| compound | space group | system | theory | remark | result | expt. |
|---|---|---|---|---|---|---|
| La2O2Te | #139 | fixed Gd2O2Te cell | r2SCAN meta-GGA | - | lowest zone-center optical phonon frequency (negative if imaginary) 112.3 1/cm | - |
| Mg2Pb | Fm-3m | - | AM05 | - | lowest zone-center optical phonon frequency (negative if imaginary) 180.5 1/cm | - |
| InS | - | nanosheet, fixed InSe cell | DFT-LDA | - | lowest zone-center optical phonon frequency (negative if imaginary) 43.47 1/cm | - |
| tetragonal HfH2 | - | - | DFT (PBEsol) | doubtful | lowest zone-center optical phonon frequency (negative if imaginary) 1078 1/cm | - |
| Bi2TiAlO6 | #146 | - | MACE-MPA-0 (machine-learned potential) | - | lowest zone-center optical phonon frequency (negative if imaginary) 72.37 1/cm | - |
| Li2BiNbO6 | #148 | - | PET-OMat-S (machine-learned potential) | - | lowest zone-center optical phonon frequency (negative if imaginary) 118.3 1/cm | - |
| HfSnO4 | Cmmm | +0.8% biaxial strain in the (100) plane | DFT (PBE) | - | lowest zone-center optical phonon frequency (negative if imaginary) 117.0 1/cm; mean high-frequency relative permittivity 4.573 | - |
| Ge3N4 | #220 | - | DFT (PBE) | - | lowest zone-center optical phonon frequency (negative if imaginary) 144.6 1/cm; mean high-frequency relative permittivity 5.881; polarization-averaged long-wavelength refractive index 2.425; birefringence (ne − no) 0.000 | Ge3N4 (Fd-3m): refractive index 2.4 (Brillouin scattering combined with laser ultrasonics) |